Simulation summary

SnSiC (I-4m2); PET-OMat-S (machine-learned potential); bulk modulus: 97 GPa
post-perovskite magnesium metagermanate; LDA; theoretical band gap: 2.90 eV; vs measured: MgGeO3 (Pbca): optical gap 5.68 eV (polycrystal, 295 K, diffuse reflectance)
TlCaSCl, isolated sheet, bilayer, parallel stacking, Tl over S; rev-vdW-DF2; theoretical smallest direct gap: 1.035 eV
Sn2Pu (P6/mmm, no. 191); PBEsol; formation energy: -0.33 eV per atom
GaIr2Mo (P4/mmm, no. 123); r2SCAN; formation energy: -0.43 eV per atom
IrErGe3 (I4mm, no. 107); BEEF-vdW; volume: 19.9 Å³ per atom
Ir2SiGeP2 (Pm, no. 6), superlattice period 1 + 1; PBEsol; formation energy: -0.59 eV per atom
ScNaS2 (P3m1, no. 156); revM11; median energy of the optical transitions: 12.23 eV
HfTiS4 (P-3m1), 2 + 2 superlattice; rVV10 (remark: doubtful: the gap is so narrow that the bands may be inverted); electron effective mass: 0.95 electron masses
AuPt3 (Pm-3m, no. 221); PBEsol (remark: doubtful); density of states within about 0.4 eV of the Fermi level: 1.150 states/eV per atom
PbCaLi4P2H2 (C2/m, no. 12), superlattice period 2 + 2; SevenNet-0 (machine-learned potential); bulk modulus: 42 GPa
t-zirconia; PBEsol; electron effective mass: 0.76 electron masses
SnCo2Ca2Si (P4mm, no. 99), superlattice period 1 + 1; PBEsol+SOC; theoretical band gap: 0.00 eV
WC-type TaC (P-6m2); optB88-vdW; density of states within about 0.4 eV of the Fermi level: 0.747 states/eV per atom
Ga2AlIr2La2 (Cm, no. 8); MACE-MPA-0 (machine-learned potential); formation energy: -0.75 eV per atom
YLu (P-3m1), 2 + 2 superlattice; PBEsol; volume: 29.4 Å³ per atom
L21 Co2FeGe; r2SCAN; magnetic moment: 1.50 μB per atom; vs measured: net moment 1.44 μB/atom
AlTiRu4Nb2 (P4/mmm, no. 123), superlattice period 1 + 1; PBEsol; theoretical band gap: 0.00 eV
Co4NbMn (F-43m, no. 216), superlattice period 1 + 1; OFR2 (remark: doubtful: it includes the strain energy of another functional's geometry); formation energy: -0.13 eV per atom
CdSiAsP (I212121), 1 + 1 superlattice; mBJ; theoretical band gap: 1.92 eV
Rh2CaSrO2 (P-4m2, no. 115), superlattice period 1 + 1; SevenNet-l3i5 (machine-learned potential); volume: 17.7 Å³ per atom
Au2Ir3 (R-3m, no. 166); PET-OMat-S (machine-learned potential); volume: 15.8 Å³ per atom
CaBaO4 (Cmmm, no. 65), superlattice period 1 + 1; r2SCAN; formation energy: -2.01 eV per atom
MgCd3Se2S2 (R3m, no. 160), superlattice period 2 + 2; PBEsol; volume: 25.9 Å³ per atom